Computed values

| compound | space group | system | theory | remark | result | lab value |
|---|---|---|---|---|---|---|
| barite-type lead chromate | - | - | r2SCAN+rVV10 | - | volume 14.0 Å³/atom | volume = 14.40 Å³/atom (diffraction) |
| Mo2SiO7 | P2 | - | r2SCAN+rVV10 | the magnetic order is undecided | largest atomic moment 0.42 μB; magnetisation 0.03 T; size of the spin polarisation at Fermi level 42 %; lead of parallel spins over the best other order 2 meV per magnetic atom | - |
| tetragonal Ag<sub>2</sub>Zn | I4/mmm | spin polarization neglected | r2SCAN+rVV10 | - | formation energy -0.03 eV/atom | - |
| tetragonal SrScZrN<sub>3</sub> | I4mm | - | r2SCAN | - | formation energy -1.71 eV/atom | - |
| ilmenite CoMnO<sub>3</sub> | - | - | r2SCAN | - | net magnetic moment 0.00 μB/atom | saturation moment per atom = 0.144 μB (ilmenite, extrapolated to 0 K and infinite field) |
| Zr2Mn3Ge | P63/mmc | - | r2SCAN | - | formation energy -0.38 eV/atom | - |
| Ge2S3F2 | P21/c | - | r2SCAN | - | net magnetic moment 0.00 μB/atom | - |
| trigonal Bi<sub>2</sub>GeSb<sub>2</sub>Te<sub>4</sub> | P-3m1 | - | r2SCAN+D4 | - | net magnetic moment 0.00 μB/atom | - |